First-principles data

In2AsN in P-4m2, No. 115, (001) in-plane biaxial strain of -3% by PBE+D3(BJ) => density of states within about 0.2 eV of the Fermi level 0.204 states/eV per atom, mean Fermi velocity 3.172 10⁵ m/s
GaAlS3 in C2/m by vdW-DF-C09 (remark: doubtful) => hole mass (harmonic mean over directions) 0.475 m_e
Al4Sb3P in P-43m, No. 215 by PBEsol => shear modulus (Hill average) 31.82 GPa, Young's modulus (Hill average) 81.14 GPa, elastic constant C11 89.66 GPa, elastic constant C12 45.32 GPa, elastic constant C44 40.54 GPa
Na3As in Fm-3m, No. 225 by r2SCAN+D3(BJ) => volume 21.4 Å³/atom; vs experiment: Na3As (P63/mmc): volume = 25.17 Å³/atom (diffraction)